Formula, Symmetry, Case, Theory, Remark, Result, measured
tetragonal PdNiGe (palladium nickel germanide), P4/nmm, "(001) face, 12.4 Å film", r²SCAN, -, γ_surf 1.18 J/m2, -
orthorhombic FeB4 (iron boride), Pnnm, "(010) face, 7.9 Å film", WC, doubtful: it includes the strain energy of another functional's geometry, γ_surf 3.81 J/m2, -
SnSe2 (tin selenide), -, "2D form, under +1.5% of biaxial strain in its plane", PBEsol, -, E_vac − E_VBM 6.12 eV, -
rutile-type IrO2, -, -, r²SCAN, -, D(E) averaged from about 0.4 eV below to about 0.4 eV above EF 0.464 states/eV per atom, -
cristobalite-type GeO2, P4_12_12, "neutral interstitial H, 24-atom cell", PBE+D3, -, calculated widest band gap in the vicinity of the Fermi level 2.793 eV; calculated electronic gap between occupied and empty levels 0.000 eV, "undoped GeO2 (rutile, P42/mnm): band gap 4.68 eV (10 K, optical absorption)"
monoclinic WMoO6 (tungsten molybdenum oxide), Pm, "2D form, 1 layer", r²SCAN, doubtful: it includes the strain energy of another functional's geometry, formation energy per atom -2.11 eV per atom, -
rhombohedral Ge2Si3C5, R3m, "neutral Si monovacancy (site 1 of 3), 40-atom cell", PBEsol, doubtful, net spin magnetisation per cell 0.250 Bohr magnetons; largest local magnetic moment (spin contribution) 0.092 Bohr magnetons, -
GeSi2, P3m1, "(11-20) surface, 3.9 Å film, hydrogen-capped", HSEsol, -, E_vac − E_VBM 5.55 eV, -
intermetallic CaLi2, -, "slab model of the (10-10) surface, about 11 Å thick", HSE06, doubtful: this k-mesh is coarse for a metal, workfunction 2.90 eV, -
trigonal In4PAsSb2, P3m1, "neutral antisite Sb on the P sublattice, under -0.75% of biaxial strain in the (0001) plane (on the ordered crystal's own axes), 32-atom cell, from the pure elements", MACE-MPA-0 (machine-learned potential), -, ΔEf 0.35 eV, -
HfGeSi4N8, Pm, -, PBEsol, -, "energy of mixing ΔE_mix (reference states: GeSi2N4 and HfSi2N4, both in space group Pm) 18.49 meV/atom", -
trigonal In2PSb, P3m1, -, PET-OMat-S+D3(BJ) (machine-learned potential), -, elastic stiffness coefficient c44 17.07 GPa; isotropic Poisson ratio (VRH) 0.318; calculated Vickers hardness (empirical relation) 3.077 GPa; longitudinal acoustic velocity (polycrystalline average) 3.810 km/s; transverse wave speed cT in a polycrystalline solid 1.970 km/s; elastic-constant Debye temperature TD 210.8 K, -